B3 Mo2 [#44]
functional: SevenNet-l3i5 (machine-learned potential)
lowest ω_opt(Γ) (< 0 if imaginary): 150.9 1/cm

antiperovskite Gd3AlC, -3.6% biaxial (001) strain at constant perpendicular cell length
functional: HSEsol
density of states within about 0.2 eV of the Fermi energy: 0.307 states/eV per atom
spin polarization P close to the Fermi level: -9.29 %
max. atomic spin moment m_s: 7.025 μ_B
elastic strain energy: 42.50 meV atom⁻¹
⟨σ_∥⟩ (tension positive): -8.588 GPa

As1 Ga4 P1 Sb2 [#25]
functional: SevenNet-l3i5 (machine-learned potential)
remark: without LO-TO splitting
ω_max(Γ): 316 1/cm

MgTi2Cu3 [P4/mmm]
functional: DFT (PBEsol)
isotropic aggregate V_S: 2.659 km/s
Debye characteristic temperature from elastic data: 364.7 K

Au1 Co1 In1 [#74]
functional: OFR2
density of states within about 0.2 eV of the Fermi energy: 0.841 states/eV per atom

ZnCN2 (zinc carbodiimide) [#122], external pressure of 2 GPa
functional: r²SCAN+D4
V/N: 12.4 Å³/atom
measured: ZnCN2 (I-42d) at ambient pressure: volume = 13.16 Å³/atom (293 K, diffraction)

Cd1 Hg1 Mg1 S3 [#115]
functional: DFT (PBEsol)
ΔH_f: -0.75 eV atom⁻¹

Cd2 S3 Se1 Zn2 [#1]
functional: hybrid DFT (HSE06)
calculated minimum vertical band gap: 2.188 eV

In1 La1 Te2 [#160]
functional: mTASK
directional harmonic mean hole mass ⟨1/m_h*⟩⁻¹: 0.255 m₀

Ge1 Si4 Sn1 [#44]
functional: DFT (PBEsol)
bulk modulus: 77 GPa

CaGa3 [Pm-3m]
functional: MACE-MPA-0 (machine-learned potential)
shear modulus (VRH average): 26.85 GPa
Young's modulus (Voigt–Reuss–Hill average): 65.89 GPa
elastic stiffness coefficient c11: 68.79 GPa
elastic stiffness coefficient c12: 25.91 GPa
elastic stiffness coefficient c44: 31.21 GPa
Poisson's ratio (Hill): 0.227

I1 K3 O1 [#123]
functional: DFT (PBEsol)
V/N: 29.2 Å³/atom
measured: I1 K3 O1 (Pm-3m): volume = 29.49 Å³/atom (diffraction)

Ge1 S4 Sn1 [#82], +4.5% biaxial (100) strain at constant perpendicular cell length
functional: MVS
calculated minimum vertical band gap: 3.279 eV

wurtzite cadmium(II) selenide [#186], +1.5% axial strain in the [11-20] direction
functional: DFT (PBEsol)
remark: doubtful
κ_l,avg (300 K): 7.542 W/(m K)
phonon thermal conductivity κ_ph in the plane normal to c at 300 K: 7.407 W/(m K)
c-axis lattice thermal conductivity at 300 K: 7.810 W/(m K)
average κ_L at 300 K (isotopically pure): 7.736 W/(m K)
measured: unstrained CdSe (P63mc): thermal conductivity = 7.498 W/(m K) (295 K, photopyroelectric diffusivity and effusivity); unstrained CdSe (hexagonal, P63mc): thermal conductivity = 6.9 W/(m K) (single crystal, along c); unstrained CdSe (hexagonal, point group 6mm, P63mc): thermal conductivity = 6.2 W/(m K) (single crystal, in the basal plane, 293 K)

Au10 Nb1 Ta1 [#12]
functional: r²SCAN+D3(BJ)-ATM
density of states within about 0.4 eV of the Fermi energy: 0.646 states/eV per atom
ΔH_mix relative to NbAu5 (Cmmm) and TaAu5 (Cmmm): -0.827 meV atom⁻¹

CaAl2Si2O8 (CAS2) [#147]
functional: rigid-ion Morse (force field)
elastic stiffness coefficient c44: 44.33 GPa
Poisson's ratio (Hill): 0.305
polycrystalline longitudinal sound velocity: 7.913 km/s
isotropic aggregate V_S: 4.193 km/s
Debye characteristic temperature from elastic data: 602.4 K
measured: CaAl2Si2O8 (Ca-feldspar, P-1): Poisson's ratio = 0.303, longitudinal speed of sound = 7.05 km/s; CaAl2Si2O8 (P-1): Debye temperature = 546 K (298 K, from elastic constants); CaAl2Si2O8 (anorthite, P-1): transverse speed of sound = 3800 m/s (298 K, average over crystal directions)